Calculated properties

Q: What does r²SCAN+D3(BJ) give for the (110) surface of Zr4NbPd3 (P4/mmm) (4.8 Å film)?
A: The near-Fermi-level density of states (DOS, window half-width ≈ 0.2 eV) is 1.183 states/eV per atom.

Task: estimate the r2SCAN meta-GGA result for a (101̄0)-oriented trigonal RhCo surface (P3̄m1, #164) (9.0 Å thick layer).
Answer: calculated bandgap 0.00 eV

Q: What does DFT (PBEsol) give for a (110)-oriented cubic TiAuZn₂ surface (F4̄3m, #216) (4.4 Å thick layer)?
A: The surface energy is 1.36 J m⁻².

Q: What does r²SCAN+D4 give for alpha-UB₂C?
A: The formation energy per atom is -0.46 eV per atom.

Task: estimate the DFT (PBEsol) result for a (100)-oriented orthorhombic Cu₂GeSSe₂ surface (Imm2, #44) (11.7 Å thick layer).
Answer: near-Fermi-level density of states (DOS, window half-width ≈ 0.2 eV) 0.433 states/eV per atom

Q: What does PET-OMat-S (machine-learned potential) give for cubic PuRh₃ (Pm3̄m, #221)?
A: The formation energy per atom is -0.40 eV per atom.
Experimentally, it has a formation enthalpy of -198 kJ/mol, or -0.513 eV/atom (298 K, Knudsen effusion mass spectrometry).

Task: estimate the HSE06 hybrid DFT result for a (100)-oriented tetragonal EuCoGe₃ surface (I4mm, #107) (4.2 Å thick layer) (remark: doubtful).
Answer: spin polarisation near the Fermi level 6.91 %

Q: What does r2SCAN meta-GGA give for Lu_{Sc} in tetragonal ScNi₂Cu₄ (I4/mmm, #139) (1-in-4 replacement)?
A: The unit-cell parameter a is 6.119 Å, the c-axis length is 4.731 Å, the average distance from the impurity site to the 20 nearest atoms is 3.015 Å and the lattice volume change on a per-atom basis is 0.835 %.

Task: estimate the HSE06 hybrid DFT result for a (010)-oriented monoclinic Cd₄ZnSeTe₄ surface (Cm, #8) (4.5 Å thick layer).
Answer: average nearest-neighbor distance 2.626 Å, separation of the film's two opposite outermost atomic planes 3.128 Å and smallest interatomic separation 2.417 Å

Q: What does r²SCAN+rVV10 give for a (101̄1)-oriented rhombohedral Co₂Sb₃ surface (R3̄c, #167) (7.9 Å thick layer)?
A: The surface energy is 1.42 J m⁻².

Task: estimate the MGGAC result for a (10-10) film of PrCd2 (about 9 Å thick, with In for the outermost Cd).
Answer: magnetic moment per atom 1.00 Bohr magnetons per atom

Task: estimate the HSE12 result for the (010) surface of TiCoAl (Cmcm) (10.4 Å film).
Answer: near-Fermi-level density of states (DOS, window half-width ≈ 0.2 eV) 0.330 states/eV per atom

Task: estimate the DFT-LDA result for Re_{Ni} in tetragonal ZrNi₂Si₂ (I4/mmm, #139) (1-in-10 replacement) (remark: doubtful: it includes the strain energy of another functional's geometry).
Answer: substitution energy E_sub 1.54 eV

Task: estimate the SevenNet-0 (machine-learned potential) result for Te substituting for P in Sc2HfP2 (P4/mbm) (1 in 16).
Answer: substitution energy E_sub 1.12 eV

Q: What does DFT (PBEsol) give for Zn_{Pd} (next to 6 Ag, 2 In and 3 Ni) in trigonal PdNiAgIn₂ (P3m1, #156) (1-in-6 replacement)?
A: The near-Fermi-level density of states (DOS, window half-width ≈ 0.4 eV) is 0.478 states/eV per atom.

Q: What does PBEsol+DMFT give for cubic LaYMn₂Al₆ (Fm3̄m, #225)?
A: The largest screened d-shell local moment in the paramagnetic phase is 0.230 μ_B, the maximum instantaneous local moment of a d shell is 1.824 μ_B and the mass enhancement m*/m is 1.214.

Task: estimate the DFT (PBEsol) result for cubic Sb₅Se₈ (F4̄3m, #216).
Answer: formation energy per atom -0.17 eV per atom

Q: What does DFT-LDA give for a (100)-oriented tetragonal Ti₄CoCu₃ surface (I4mm, #107) (10.7 Å thick layer) (remark: doubtful: it includes the strain energy of another functional's geometry)?
A: The surface energy is 2.05 J m⁻².

Q: What does DFT-LDA give for tetragonal Cu₂MnSiS₄ (I4̄2m, #121)?
A: The maximum atom-resolved spin moment is 4.567 μ_B.
In the lab, Cu2MnSiS4 (Pmn21) shows an ordered moment of 4.1 μB (for Mn, give or take 0.1, at 2 K, by neutron diffraction, on a powder).

Q: What does DFT (PBEsol) give for the (010) surface of CoCuInBi (Pmc21) (11.0 Å film)?
A: The average nearest-neighbor distance is 2.571 Å, the separation of the film's two opposite outermost atomic planes is 9.641 Å and the smallest interatomic separation is 2.469 Å.

Q: What does r2SCAN meta-GGA give for a neutral Mo vacancy in Ti2Mo2C3 (R-3m) (28-atom cell)?
A: The near-Fermi-level density of states (DOS, window half-width ≈ 0.4 eV) is 0.362 states/eV per atom.

Q: What does r²SCAN+SOC give for a neutral Mg-on-La antisite (site 2 of 4) in MgLa9Sn2 (P4/mmm) (24-atom cell)?
A: The near-Fermi-level density of states (DOS, window half-width ≈ 0.4 eV) is 1.193 states/eV per atom.

Q: What does HSE06 hybrid DFT give for the (100) surface of Ag5F3Br2 (C2/m) (5.1 Å film)?
A: The E_vac − E_VBM is 6.88 eV.

Q: What does TM give for Ag_{Sb} (q = 0) (site 1 of 2) in trigonal silver antimony ditelluride (P3̄m1, #164) (36-site supercell, all Δμ = 0 relative to the elemental phases) (remark: doubtful: it includes the strain energy of another functional's geometry)?
A: The energy of formation is -0.28 eV.